DFT results

[revPBE] IIn, atomically thin sheet: mean 2D Young's modulus = 10.92 N/m
[PBE] NbO6RuSr2 (P4/mmm): DOS near EF (about ±0.2 eV) = 0.243 states/eV per atom, max. atomic spin moment ms = 0.663 Bohr magnetons
[PBE] NiAs-type CrSb (P63/mmc), ferromagnetically ordered: DOS near EF (about ±0.4 eV) = 0.573 states/eV per atom, spin polarisation near the Fermi level = 33.69 %, max. atomic spin moment ms = 2.655 Bohr magnetons; vs expt.: CrSb (P63/mmc): ordered moment = 2.5 μB (for Cr, 5 K, neutron powder diffraction)
[PBEsol] InP4Y3 (Pm-3m): average volume per atom = 21.9 Å³/atom
[PET-MAD-S 1.6 (machine-learned potential)] GeHfN2 (P4/mmm): average volume per atom = 11.6 Å³/atom
[PBEsol] N2NiRbSc (P-4m2): DOS near EF (about ±0.2 eV) = 0.195 states/eV per atom
[PBE+D3] SrSbP (P4/nmm) (remark: doubtful: the k-mesh, or the interpolation on it, may be too coarse): DOS near EF (about ±0.2 eV) = 0.096 states/eV per atom
[PBEsol] T-NbO4Y: average volume per atom = 12.1 Å³/atom; vs expt.: NbO4Y (C2/c): volume = 12.36 Å³/atom (diffraction)
[PBEsol] SnGeSiN4 (Cm): electron effective mass = 0.28 m_0
[PBE] AlAs, -3% uniaxial deformation along [111]: a = 5.700 angstrom, density ρ = 3.658 g/cc, mean nearest-neighbour distance = 2.445 angstrom, distance from aluminum to the closest atom in its first coordination shell = 2.445 angstrom, largest Al–ligand distance in the first coordination shell = 2.476 angstrom, average strain perpendicular to the loading direction = 0.632 %; vs expt.: unstrained AlAs (cubic, F-43m): a = 5.662 Å; unstrained AlAs (zincblende, F-43m): density = 3.76 g/cm³
[TPSS] CHf2N2Ti (P-3m1): DOS near EF (about ±0.2 eV) = 0.337 states/eV per atom
[r²SCAN] LiO7Rb3V2 (C2221): max. atomic spin moment ms = 0.000 Bohr magnetons